When rhombohedral InSe (sheared by +1.12% between the [1-100] and [11-20] axes) is calculated with DFT-LDA (remark: without LO-TO splitting), the highest-frequency Γ mode without LO–TO splitting is 230 1/cm. When unstrained InSe (γ (3R), R3m) is measured, the highest zone-centre phonon is 225 cm⁻¹ (single crystal, A1 nonpolar mode, Raman scattering). When hexagonal In1 Ni1 Y1 (P-62m) is calculated with r2SCAN meta-GGA (remark: without LO-TO splitting), the highest-frequency Γ mode without LO–TO splitting is 197 1/cm. We ran MACE-MPA-0 (machine-learned potential) on cubic As3 Bi1 Tl4 (P-43m) (remark: without LO-TO splitting) and found that its highest-frequency Γ mode without LO–TO splitting is 137 1/cm. We ran r2SCAN meta-GGA on tetragonal Ag5 Nb1 (P4/mmm) (remark: without LO-TO splitting) and found that its highest-frequency Γ mode without LO–TO splitting is 184 1/cm. When monoclinic Cu2 Ga2 Se1 Te3 (C2) (-2.4% biaxial strain parallel to (001)) is calculated with r2SCAN meta-GGA (remark: without LO-TO splitting), the highest-frequency Γ mode without LO–TO splitting is 233 1/cm. When VPtS3Se (P3m1) is calculated with r2SCAN+D3(BJ) (remark: without LO-TO splitting), the highest-frequency Γ mode without LO–TO splitting is 353 1/cm. When trigonal Hf2 Nb1 Se2 Te4 (P3m1) (uniaxial [11-20] strain of +1%) is calculated with rVV10 (remark: without LO-TO splitting), the highest-frequency Γ mode without LO–TO splitting is 230 1/cm. When tetragonal Au1 Ti1 Zr1 (I4mm) is calculated with PET-OMat-S (machine-learned potential) (remark: without LO-TO splitting), the highest-frequency Γ mode without LO–TO splitting is 254 1/cm. We ran DFT (PBEsol) on trigonal Al9 Cu1 Ru2 (P-3m1) (remark: without LO-TO splitting) and found that its highest-frequency Γ mode without LO–TO splitting is 418 1/cm. When tetragonal Al1 V5 (P4/mmm) is calculated with r2SCAN meta-GGA (remark: without LO-TO splitting), the highest-frequency Γ mode without LO–TO splitting is 344 1/cm. We ran r2SCAN meta-GGA on rhombohedral Al2 As3 In3 P2 (R3m) (-1% biaxial strain parallel to (0001)) (remark: without LO-TO splitting) and found that its highest-frequency Γ mode without LO–TO splitting is 438 1/cm. When cinnabar-type HgTe (sheared by +1.2% between the [11-20] and [0001] axes) is calculated with r2SCAN meta-GGA (remark: without LO-TO splitting), the highest-frequency Γ mode without LO–TO splitting is 177 1/cm. Measurements on HgTe (zinc blende, F-43m) find a highest zone-centre phonon of 116 cm⁻¹ (film, 1.5 K, resonant Raman scattering). We ran r2SCAN meta-GGA on Cu2CaCl4 (P-42m) (remark: without LO-TO splitting) and found that its highest-frequency Γ mode without LO–TO splitting is 279 1/cm. We ran DFT (PBEsol) on Nb2Cu (I4/mcm) (remark: without LO-TO splitting) and found that its highest-frequency Γ mode without LO–TO splitting is 312 1/cm. When GaAl4N5 (Immm) is calculated with DFT (PBEsol) (remark: without LO-TO splitting), the highest-frequency Γ mode without LO–TO splitting is 770 1/cm. When V4NiPd (Cmmm) (-3% biaxial strain in the (001) plane) is calculated with HSE06 hybrid DFT (remark: without LO-TO splitting), the highest-frequency Γ mode without LO–TO splitting is 340 1/cm. We ran r2SCAN meta-GGA on tetragonal Mg2 N4 Si1 Sn1 (I-42m) ([100] axis strained by -4.5%, remaining dimensions unchanged) (remark: without LO-TO splitting) and found that its highest-frequency Γ mode without LO–TO splitting is 834 1/cm. We ran DFT (PBEsol) on rhombohedral B6 Ta1 W2 (R-3m) (uniaxial [11-20] strain of -1%) (remark: without LO-TO splitting) and found that its highest-frequency Γ mode without LO–TO splitting is 916 1/cm. When trigonal I1 Mg1 O6 Tl1 (P312) (at 16 GPa) is calculated with DFT (PBEsol) (remark: without LO-TO splitting), the highest-frequency Γ mode without LO–TO splitting is 759 1/cm. We ran HSEsol on hexagonal Mo3 Ni1 Rh2 (P-6m2) (remark: without LO-TO splitting) and found that its highest-frequency Γ mode without LO–TO splitting is 257 1/cm. When hexagonal Al1 Pt1 Ti1 (P63/mmc) (uniaxial [11-20] strain of +1.2%) is calculated with DFT (PBEsol) (remark: without LO-TO splitting), the highest-frequency Γ mode without LO–TO splitting is 340 1/cm. When monoclinic S4 Se2 Sn3 (C2/m) ([010] axis strained by -4.5%, remaining dimensions unchanged) is calculated with rVV10 (remark: without LO-TO splitting), the highest-frequency Γ mode without LO–TO splitting is 309 1/cm. When rhombohedral Mn1 Rh1 (R-3m) is calculated with r2SCAN meta-GGA (remark: not the ground state; doubtful; without LO-TO splitting), the highest-frequency Γ mode without LO–TO splitting is 292 1/cm. We ran PET-MAD-S 1.6 (machine-learned potential) on TaV5 (P-3m1) (remark: without LO-TO splitting) and found that its highest-frequency Γ mode without LO–TO splitting is 252 1/cm.